First-principles data

Q: What does DFT-PBE give for ordered Fe₃Zn₀.₅Hg₀.₅C [Fm3̄m]?
A: The DOS within ~0.4 eV of EF is 0.931 states/eV per atom, the spin polarisation in the vicinity of the Fermi level is -44.30 % and the maximum local spin moment is 1.489 μB.

Q: What does WC give for the (111) surface plane of purple plague (AuAl₂) [Fm3̄m] (3.5 Å thick) (remark: doubtful: it includes the strain energy of another functional's geometry)?
A: The surface energy γ is 0.98 J/m2.

Q: What does DFT-PBEsol give for a neutral Si vacancy in HfGeSi4N8 [I-4] (28-atom cell)?
A: The average outward relaxation of the first-neighbor shell around the defect is 0.199 Å and the max. displacement of host atoms is 0.592 Å.

Q: What does CHGNet 0.3.0 (machine-learned potential) give for chalcopyrite CuInTe₂?
A: The bulk modulus K is 41 GPa.
When it is measured, the bulk modulus is 45.4 GPa.